Simulation summary

[r2SCAN+U] SrCo2SbO6 in P312: volume = 14 Å³ per atom
[r2SCAN meta-GGA] KPt3In4 in P4/mmm: volume = 23 Å³ per atom
[DFT (PBE)] KYO2 in R-3m: volume = 16 Å³ per atom
[r2SCAN meta-GGA] LiCaVO4 in Imma: volume = 12 Å³ per atom
[DFT (PBE)] HfPt4Cu in P4/mmm: formation energy = -0.8 eV per atom
[r2SCAN meta-GGA] GdBiF6 in Pmc2_1: magnetic moment = 0.9 μB per atom
[r2SCAN meta-GGA] KCuF4 in Cmcm: volume = 14 Å³ per atom
[r2SCAN meta-GGA] LaScS3 in Pnma: magnetic moment = 0.0 μB per atom
[evGW0] Na2ZnTiO4 in C2: theoretical band gap = 6.2 eV
[HSE06 hybrid DFT] Mn2TlAsTe in P3m1: theoretical least direct gap = 1.60 eV
[r2SCAN+D4] SbBO3 in Cc: formation energy = -2.0 eV per atom
[r2SCAN+rVV10] TiICl2 in C2/m: magnetic moment = 0.2 μB per atom
[the Bethe-Salpeter equation (on r2SCAN's bands)] InReO4F2 in P1: binding energy of the lowest singlet exciton by the Bethe-Salpeter equation = 1.998 eV, height of the lowest singlet exciton above the lowest triplet = 269.1 meV
[HSE06 hybrid DFT] Mg4CdS5 in R-3m: theoretical least direct gap = 3.49 eV
[r2SCAN+U] KVO3 in R-3: volume = 14 Å³ per atom; vs lab value: KVO3 (Pbcm): volume 15.87 Å³/atom (diffraction)
[r2SCAN meta-GGA] NaBiSI2 in Cmcm: volume = 32 Å³ per atom